Formula & Space group & System & Theory & Remark & Calculated electronic band gap [eV] & experimental value \\
\hline
trigonal Mo1 S6 W1 & P3m1 & - & HSE06 & - & 0.51 & - \\
Mg2GeO4 & I-42d & -1.5% biaxial strain in the (001) plane & HSE06 & - & 5.19 & Mg2GeO4 (spinel, Fd-3m): optical gap = 5.1 eV (film, spectroscopic ellipsometry) \\
BaF2 & P4/nmm & -1.5% uniaxial strain along [110], other dimensions held & r²SCAN & - & 7.00 & unstrained BaF2 (Fm-3m): band gap = 10.5 eV \\
orthorhombic As2 Ge1 Pb1 & Fdd2 & - & HSE06 & - & 0.00 & - \\
trigonal Pt4 S7 Se3 Zr1 & P3m1 & +1.6% biaxial strain in the (0001) plane, other dimensions held & MS-B86bl & doubtful: the gap is so narrow that the bands may be crossed or inverted & 0.08 & - \\
Ag3BiSe4 & Pmn21 & - & WC & - & 0.00 & - \\
tetragonal Al1 Co2 Cu2 Ga1 Ti2 & P$\bar{4}$m2 & - & PBEsol & - & 0.00 & - \\
monoclinic Pb5 S2 Se2 Te1 & C2/m & -1.5% uniaxial strain along [010] & GW (G₀W₀@HSE06) & - & 0.79 & - \\
monoclinic KO$_3$Cl & - & - & HSE06@PBE & - & 7.15 & band gap = 8.0 eV (reflection and photoemission yield spectra) \\
orthorhombic Mg1 Se2 Zn1 & Pmc2$_1$ & - & HSE06 & - & 2.95 & - \\
hexagonal Co2 Cu3 Mo1 & P$\bar{6}$m2 & - & AM05 & - & 0.00 & - \\
post-perovskite gallia & - & - & HSE06 & - & 3.27 & Ga2O3 (β, monoclinic): band gap = 4.8 eV (approximate) \\
cubic Pu1 Zn2 & Fd$\bar{3}$m & - & PBEsol+SOC & - & 0.00 & - \\
trigonal Ba1 Sn2 Te3 & P$\bar{3}$m1 & +2.4% uniaxial strain along [0001], other dimensions held & TASK & - & 1.30 & - \\
hexagonal Cs1 Sc1 Te2 & P6$_3$/mmc & - & RS-DDH & - & 1.50 & - \\
monoclinic C$_{12}$H$_{28}$NiP$_2$Se$_4$ & P2$_1$/c & at 1.5 GPa & HSE06 & - & 2.97 & - \\
monoclinic Ge2 Ni1 Pd1 & P2$_1$/m & at 3 GPa & HSE06 & - & 0.00 & - \\
orthorhombic Ag1 Cu1 I4 Mg1 & Ama2 & - & HSE06 & - & 3.28 & - \\
tetragonal Se1 Si1 V1 & P4/nmm & on the lattice of NbSiSe & PBEsol+DMFT & - & 0.00 & - \\
orthorhombic Au1 La1 O1 S1 & Cmme & - & r²SCAN & - & 1.25 & - \\
orthorhombic Sc$_2$O$_3$ (scandium(III) oxide) & Pbcn & - & LDA & - & 3.56 & Sc2O3 (Ia-3): band gap = 5.7 eV \\
BaCaBiBr & R-3m & -3% uniaxial strain along [1-100] & HSE06 & - & 2.35 & - \\
rhombohedral B2 Bi5 Ga2 In1 & R3m & +1.2% biaxial strain in the (0001) plane & PBEsol & - & 0.00 & - \\
HfZrPtS3Se3 & Cm & - & HSE06+D3(BJ) & - & 1.34 & - \\
orthorhombic Ba2 O22 Ti13 & Cmce & - & AM05 & - & 0.00 & - \\
tetragonal Bi3 In4 Sb1 & I4mm & - & MS-B86bl & - & 0.00 & - \\
monoclinic S (sulphur) & P2$_1$/c & at 3 GPa & HSE06+D3 & - & 3.02 & S (Fddd) at ambient pressure: band gap = 2.5 eV \\
Pt2NiPdGe2 & P-4m2 & - & v2-sregTM & - & 0.00 & - \\
monoclinic Hg1 Li2 S3 Se1 Si1 & Cc & - & SCAN0 & - & 3.37 & - \\
tetragonal Al1 K1 Se2 & I$\bar{4}$2d & - & LDA & - & 2.56 & - \\
rhombohedral H2 I1 La1 & R$\bar{3}$m & - & r²SCAN+rVV10 & - & 2.56 & - \\
rhombohedral Al1 Bi1 Mg2 O6 & R3 & -0.8% biaxial strain in the (0001) plane & HSE06 & - & 3.31 & - \\